First-principles data

1. CoAgAl [P3m1], on the lattice of CoCuAl: PBE Drude plasma energy (along c) 5.390 eV, resistivity times mean free path, ρλ (mean over directions) 8.997 10⁻¹⁶ Ω m², resistivity times mean free path, ρλ (in the basal plane) 8.521 10⁻¹⁶ Ω m², resistivity times mean free path, ρλ (along c) 10.13 10⁻¹⁶ Ω m²
2. Sb2FeGaO6 [R3]: PBE+U largest spin moment on one atom 4.140 μB
3. Zn4SeTe3 [Pmm2]: PBEsol+D3(BJ) volume 26 Å³/atom
4. CsPbBr3 [I4/mcm]: PBE density 4.586 g/cm³, mean distance to the nearest neighbour 3.176 Å, lattice constant a 8.316 Å, lattice constant c 12.14 Å, shortest distance from Pb to another atom 3.028 Å; vs observed: CsPbBr3 (orthorhombic, Pnma): density 4.87 g/cm³ (300 K)
5. BiSb3Se3Te3 [R3m], -0.8% uniaxial strain along [100]: PBE+D3(BJ) (remark: doubtful: the gap is so narrow that the bands may be inverted) hole mass (harmonic mean over directions) 0.106 m_e
6. SnGeSiN4 [Pm], +1% uniaxial strain along [100], other dimensions held: PBE+D3(BJ) calculated band gap 1.8 eV
7. 51R-SiC [R3m]: PBE (remark: doubtful: it includes the strain energy of another functional's geometry) energy of formation -0.3 eV/atom; vs observed: SiC (β, cubic, F-43m): formation enthalpy -65.3 kJ/mol, or -0.338 eV/atom (298 K)
8. BiMn2VO7 [Cm]: MACE-MPA-0 (machine-learned potential) lowest optical phonon at the zone centre (negative if imaginary) 41.09 cm⁻¹
9. CuCo3 [P-6m2]: PET-OMat-S (machine-learned potential) bulk modulus 172 GPa
10. Ga5YN6 [P3m1]: PET-OMAD-S+D3(BJ) (machine-learned potential) energy of formation -0.7 eV/atom
11. LaYGa2O6 [P4/mmm]: revPBE calculated band gap 3.1 eV
12. NiPt6Si [P4/mmm]: PBE density of states within about 0.4 eV of the Fermi level 1.108 states/eV per atom
13. TaNbC2 [Imma]: PBE energy of formation -0.6 eV/atom
14. In2GaAlAs4 [Cm]: r2SCAN lattice constant a 13.79 Å, lattice constant b 4.155 Å, lattice constant c 7.225 Å, density 5.100 g/cm³, mean distance to the nearest neighbour 2.502 Å, β of the conventional cell 99.89 °
15. Ti2N2O [Cmc21], on the lattice of Ge2N2O: PBE+U calculated smallest direct gap 2.281 eV
16. BaLaPd4As4 [C2/m]: PBEsol mean distance from the Ba site to its 16 nearest neighbours 3.389 Å
17. CoPd [R-3m], +0.75% biaxial strain in the (10-10) plane: WC density of states within about 0.2 eV of the Fermi level 1.115 states/eV per atom, mean Fermi velocity 3.508 10⁵ m/s, spin polarisation near the Fermi level -74.09 %, largest spin moment on one atom 1.934 μB; vs observed: unstrained CoPd (alloy, Fm-3m): ordered moment 2 μB (for Co, neutron diffuse scattering)
18. Zr2Si6C5Ge3 [P3m1]: rev-vdW-DF2 volume 15 Å³/atom
19. PbSnTi2O6 [P4/mmm]: SevenNet-0 (machine-learned potential) volume 12 Å³/atom
20. LaY5O9 [Cm]: PET-OMAD-S (machine-learned potential) volume 14 Å³/atom
21. TiMoC [P3m1]: SevenNet-l3i5 (machine-learned potential) shear modulus (Hill average) 82.67 GPa, Young's modulus (Hill average) 218.5 GPa, elastic constant C11 310.3 GPa, elastic constant C12 108.4 GPa, elastic constant C13 167.9 GPa, elastic constant C33 352.3 GPa
22. Li2TaSbO6 [R3]: HSE06@PBE calculated smallest direct gap 5.509 eV
23. MgZn2-type W2Ni3Si, -0.5% uniaxial strain along [0001]: PBE calculated band gap 0.0 eV
24. La2TiBiO6 [P4/mmm]: SevenNet-0 (machine-learned potential) (remark: without LO-TO splitting) top optical phonon 700 cm-1